Calculated properties

When Ru (P63/mmc) is measured, the volume is 13.55 Å³/atom (diffraction).
Task: estimate the PBE result for hcp Ru [P63/mmc].
Answer: V/N 14 Å3/atom

Q: What does PBE give for EuSrS$_{2}$ [No. 123]?
A: The V/N is 27 Å3/atom.

Experiment gives CuCl (P63mc) a volume of 21.25 Å³/atom (diffraction).
Task: estimate the PBE result for wurtzite CuCl.
Answer: V/N 20 Å3/atom

Q: What does PET-OMat-S (machine-learned potential) give for GeSi$_{2}$N$_{4}$ [No. 6] (+0.5% biaxial strain in the (100) plane)?
A: The V/N is 11 Å3/atom.

Q: What does SevenNet-l3i5+D3(BJ) (machine-learned potential) give for rock-salt SrTe [Fm-3m]?
A: The V/N is 36 Å3/atom.

Q: What does PBEsol give for MgHgSeTe [No. 160] (-1.5% uniaxial strain along [1-100])?
A: The V/N is 30 Å3/atom.

Q: What does r²SCAN give for AuIn$_{3}$ [No. 223]?
A: The V/N is 24 Å3/atom.

Task: estimate the SevenNet-l3i5+D3(BJ) (machine-learned potential) result for Zn$_{2}$SSe [No. 160] (at 2 GPa).
Answer: V/N 21 Å3/atom

Q: What does PBE give for W$_{2}$Mo [No. 164] (+3% biaxial strain in the (0001) plane)?
A: The V/N is 17 Å3/atom.

Task: estimate the PET-OMat-S (machine-learned potential) result for Zn$_{3}$In [No. 139].
Answer: V/N 18 Å3/atom

Q: What does PBE give for Mg4ZrSnSi2N8 [P1]?
A: The V/N is 12 Å3/atom.

When TiO2 (P42/mnm) is measured, the volume is 10.39 Å³/atom (diffraction).
Task: estimate the PBEsol+U result for rutile (TiO$_{2}$).
Answer: V/N 11 Å3/atom